Q: What does PBE0@PBE give for the ordered InSe0.5S0.5(100) surface (Pmn21) (thickness t = 6.1 Å) (remark: doubtful: the step to a band edge, which was taken from another method's bands, may not hold here)?
A: The theoretical Eg (direct) is 2.211 eV.

Task: estimate the HSE06@PBE result for the (010) surface of Al6As5P (Cm) (12.1 Å film).
Answer: theoretical Eg (direct) 2.260 eV

Task: estimate the PBE0@PBE result for the ZnCaF4(010) surface (Cmmm) (thickness t = 7.1 Å).
Answer: theoretical Eg (direct) 8.104 eV

Task: estimate the DFT-PBE result for La2SO6 (C2/c).
Answer: theoretical Eg (direct) 5.073 eV
In the lab, it shows a band gap of 5.3 eV (monoclinic).

Task: estimate the DFT-HSE06 result for the chalcopyrite copper indium ditelluride(110) surface (thickness t = 8.7 Å).
Answer: theoretical Eg (direct) 1.561 eV
Experiment gives bulk CuInTe2 (I-42d) a band gap of 1.06 eV.

Task: estimate the HSE06@PBE result for the silicon(IV) oxide(010) surface (Cc) (thickness t = 4.4 Å).
Answer: theoretical Eg (direct) 7.402 eV
Experiment gives bulk SiO2 (P42/mnm) an optical gap of 8.75 eV (single crystal, 290 K, optical absorption threshold).

Q: What does DFT-r2SCAN give for the ordered AlP0.5As0.5(11-20) surface (P3m1) (thickness t = 11.9 Å)?
A: The theoretical Eg (direct) is 2.002 eV.

Task: estimate the DFT-HSE06 result for the SnSi5(11-20) surface (P3m1) (7.9 Å layer with hydrogen surface passivation).
Answer: theoretical Eg (direct) 1.816 eV

Q: What does TPSS give for a 2D sheet of boron nitride (Fmm2) (2 monolayers)?
A: The theoretical Eg (direct) is 4.496 eV.
Experimentally, BN (hexagonal (h-BN), P63/mmc) has a smallest direct gap of 6.45 eV (film, doped, 300 K, photocurrent excitation spectroscopy).

Q: What does RPBE give for the anatase-type zirconium(IV) oxide(110) surface (thickness t = 4.2 Å)?
A: The theoretical Eg (direct) is 2.763 eV.
In experiments on bulk ZrO2 (monoclinic, P21/c), the smallest direct gap is 5.3 eV (electron energy loss spectroscopy).

Task: estimate the HSE06@PBE result for Zn3S2Se (Cc).
Answer: theoretical Eg (direct) 3.211 eV

Q: What does HSE06@PBE give for ordered Cd0.5Zn0.5Te (R3m)?
A: The theoretical Eg (direct) is 1.335 eV.